{"formula": "HfZr3O8", "sg": "Pmm2", "xc": "HSE06+BSE", "lowest direct exciton binding energy [eV]": 1.087, "photon energy of the first optically allowed exciton resonance [eV]": 5.005, "index of refraction n at a wavelength of 589 nm accounting for electron-hole attraction": 1.813}
{"formula": "Ti4RhCu3", "sg": "P4mm", "xc": "rMS-RPBEl", "calculated bandgap [eV]": 0.00}
{"formula": "Ba2SeH2", "sg": "#139", "xc": "DFT-r2SCAN", "low-frequency dielectric constant": 12.9}
{"formula": "AgCuSn4", "sg": "P4/mmm", "xc": "WC", "remark": "doubtful: it includes the strain energy of another functional's geometry", "formation energy per atom [eV/atom]": 0.00}
{"formula": "ZrRuSn", "sg": "#189", "case": "keeping the ZrRuAl lattice", "xc": "DFT-HSE06", "calculated bandgap [eV]": 0.00}
{"formula": "W2GaC", "sg": "R3m", "xc": "LAK", "DOS near EF (about ±0.2 eV) [states/eV per atom]": 0.577, "average vF [10⁵ m/s]": 4.516}
{"formula": "MoPdGe", "sg": "#189", "xc": "DFT-PBEsol", "remark": "without LO-TO splitting", "highest phonon wavenumber at q = 0 (without LO–TO splitting) [cm^-1]": 288}
{"formula": "TaIrSi", "sg": "F-43m", "case": "-2.25% biaxial strain in the (001) plane", "experiment": "unstrained TaIrSi (Pnma): volume = 14.64 Å³/atom (diffraction)", "xc": "WC", "volume per atom [Å³/atom]": 16.9}
{"formula": "Cd4Mg2STe5", "sg": "P3m1", "xc": "DFT-PBEsol", "calculated bandgap [eV]": 0.86}
{"formula": "ScAu", "sg": "P4/nmm", "xc": "DFT-HSE06", "DOS near EF (about ±0.4 eV) [states/eV per atom]": 0.703}
{"formula": "cubic antiperovskite Ca3NSb", "case": "at a pressure of 1.5 GPa", "experiment": "Ca3NSb (Pm-3m) at ambient pressure: volume = 22.87 Å³/atom (diffraction)", "xc": "PET-OMAD-S+D3(BJ) (machine-learned potential)", "volume per atom [Å³/atom]": 20.7}
{"formula": "HgIn2TeSe3", "sg": "Cm", "xc": "HSE12", "calculated bandgap [eV]": 1.48}
{"formula": "HfTa2S5Se", "sg": "P3m1", "xc": "HSE06+D3(BJ)", "formation energy per atom [eV/atom]": -1.37}
{"formula": "Si3CN4", "sg": "#6", "xc": "r2SCAN+D3(BJ)", "volume per atom [Å³/atom]": 10.5}
{"formula": "NbFePt2", "sg": "#123", "xc": "DFT (LDA)", "magnetic moment [μ_B/atom]": 0.18}
{"formula": "15R-silicon carbide", "experiment": "SiC (P3m1): volume = 10.35 Å³/atom (diffraction)", "xc": "DFT-HSE06", "volume per atom [Å³/atom]": 10.3}
{"formula": "Rb2MgZn2Se4", "sg": "#12", "xc": "DFT-PBEsol", "G_VRH [GPa]": 17.40, "VRH-averaged elastic modulus E [GPa]": 43.84, "Hill-averaged Poisson ratio": 0.260, "aggregate compressional wave velocity VP [km/s]": 3.413, "polycrystalline transverse sound velocity [km/s]": 1.943, "Debye temperature from elastic constants [K]": 217.9}
{"formula": "Ag2In", "sg": "#15", "xc": "DFT-r2SCAN", "a-axis length [angstrom]": 8.981, "lattice constant b [angstrom]": 5.208, "lattice parameter c [angstrom]": 5.760, "density ρ [g/cc]": 9.684, "average nearest-neighbor distance [angstrom]": 2.928, "cell angle beta (conventional cell) [°]": 122.7}
{"formula": "AgBGeO4", "sg": "I-4", "xc": "MACE-MPA-0 (machine-learned potential)", "formation energy per atom [eV/atom]": -1.68}
{"formula": "Zn5S3SeTe", "sg": "R3m", "xc": "DFT-PBEsol", "remark": "without LO-TO splitting", "highest phonon wavenumber at q = 0 (without LO–TO splitting) [cm^-1]": 332}
{"formula": "χ-WCo3", "case": "ε_[0001] = -2%, uniaxial", "xc": "WC", "DOS near EF (about ±0.2 eV) [states/eV per atom]": 0.738, "degree of spin polarisation around EF [%]": -4.35, "maximum local spin moment [μ_B]": 0.326}
{"formula": "ordered InP0.75Sb0.25", "sg": "#160", "xc": "GFN1-xTB (tight binding)", "volume per atom [Å³/atom]": 28.2}
{"formula": "Mg2Cd3SeTe4", "sg": "R3m", "case": "+1.6% biaxial strain in the (10-10) plane", "xc": "DFT-PBEsol", "lowest zone-center optical phonon frequency (negative if imaginary) [cm^-1]": 21.05}
{"formula": "palladium monosilicide", "sg": "#221", "xc": "PBEsol+DMFT", "long-time d-shell moment in the paramagnet (maximum over sites) [μ_B]": 0.025, "largest instantaneous d-shell magnetic moment [μ_B]": 0.748, "QP mass enhancement": 1.010}
{"formula": "lanthanum dicarbide", "sg": "#69", "experiment": "LaC2 (I4/mmm): band gap = 0 eV (a metal, no gap)", "xc": "vdW-DF2", "calculated bandgap [eV]": 0.00}
{"formula": "PbGe2Si2", "sg": "R3m", "xc": "PET-OMAD-S (machine-learned potential)", "remark": "without LO-TO splitting", "highest phonon wavenumber at q = 0 (without LO–TO splitting) [cm^-1]": 366}
{"formula": "SnHfO3", "sg": "#160", "case": "relaxed from R3c", "xc": "rSCAN", "formation energy per atom [eV/atom]": -2.71}
{"formula": "IGZO", "sg": "#160", "case": "-1% (0001) biaxial strain", "experiment": "unstrained InGaZnO4 (R-3m): band gap = 3.5 eV (single crystal)", "xc": "optPBE-vdW", "calculated smallest direct gap [eV]": 1.129}
{"formula": "AlRu2B2", "sg": "#127", "xc": "r2SCAN+SOC", "DOS near EF (about ±0.2 eV) [states/eV per atom]": 0.394}
{"formula": "WCuAl2", "sg": "I4/mmm", "xc": "DFT-HSE06", "Debye temperature from elastic constants [K]": 374.7}
{"formula": "WRu3Al2", "sg": "#123", "xc": "DFT-r2SCAN", "a-axis length [angstrom]": 3.015, "lattice parameter c [angstrom]": 9.116, "density ρ [g/cc]": 10.84, "average nearest-neighbor distance [angstrom]": 2.598, "distance from aluminum to the closest atom in its first coordination shell [angstrom]": 2.558, "longest Al bond length in the first coordination shell [angstrom]": 3.145}
{"formula": "WTaMo4", "sg": "#65", "xc": "r2SCAN-L", "volume per atom [Å³/atom]": 16.2}